compound; symmetry; case; functional; remark; V/N [Å³ per atom]; lab value
Hf₁₀VSb₅; I422; -; DFT (PBE); -; 21.3; -
GeBiSb₃Se₇; P3m1; -; r2SCAN+rVV10; -; 26.6; -
ordered Li₀.₅Na₀.₅O; P4/mmm; -; SevenNet-0 (machine-learned potential); -; 12.0; -
BaZrO₃; P6₃/mmc; -; MACE-MPA-0 (machine-learned potential); -; 18.0; BaZrO3 (Pm-3m): volume 14.73 Å³/atom (diffraction)
Co₂Li₁₁; I4̄3m; -; DFT (PBEsol); not the ground state; 15.8; -
MgSnO2; P4mm; at 4 GPa; PBEsol+D3; -; 14.9; -
AgAlSeTe; Cc; (001) in-plane biaxial strain of -3.6%; PET-OMAD-S (machine-learned potential); -; 26.3; -
FeGeO₃ clinopyroxene; C2/c; -; PBE+U; -; 11.9; volume 11.40 Å³/atom (diffraction)
Sr₂Zn₃O₅; Immm; external pressure of 4 GPa; rigid-ion Morse (force field); -; 12.4; -
PtAu2; I4/mmm; -; DFT (PBE); -; 17.1; -
ordered Ta₀.₅Nb₀.₅B; Amm2; +3% axial strain in the [100] direction; DFT (PBEsol); -; 11.3; -
Ca₂MgWO₆; Fm3̄m; -; DFT (PBEsol); -; 11.7; Ca2MgWO6 (P21/c): volume 11.60 Å³/atom (293 K, diffraction)
TiNbC₂; R3̄m; -; SevenNet-0 (machine-learned potential); -; 10.8; -
PtNi₃Si₄; Pm; -; DFT (PBE); -; 13.0; -
ordered Sc₀.₅Al₀.₅N; P3m1; -; SevenNet-0 (machine-learned potential); -; 12.5; -
Hf₂ZrNbO₈; Pmm2; -; DFT (PBE); -; 11.2; -
K₄SbTaO₆; P3; -3% axial strain in the [0001] direction; SevenNet-l3i5+D3(BJ) (machine-learned potential); -; 16.6; -
LaYAl₂O₆; R32; (0001) in-plane biaxial strain of -0.5%; revPBE; -; 10.9; -
ordered Ga₀.₇₅Al₀.₂₅Te₀.₁₂₅Se₀.₈₇₅; P3m1; external pressure of 4 GPa; PBE+D3(BJ); -; 22.9; -
Hf₂TiRuN₄; Pmmm; external pressure of 2 GPa; PET-OMat-S (machine-learned potential); -; 10.7; -
ordered Mg₀.₁₂₅Zn₀.₈₇₅O; Pm; (010) in-plane biaxial strain of +1.6%; PET-OMat-S (machine-learned potential); -; 12.6; -
MnFeP2; Pmn21; -; DFT (PBEsol); -; 11.0; -
IrPdSi₂; Pmn2₁; (001) in-plane biaxial strain of -1.5%; DFT (PBE); -; 14.5; -
Ta₃VO₁₀; Pm; (001) in-plane biaxial strain of -0.8%; PET-OMat-S+D3(BJ) (machine-learned potential); -; 13.5; -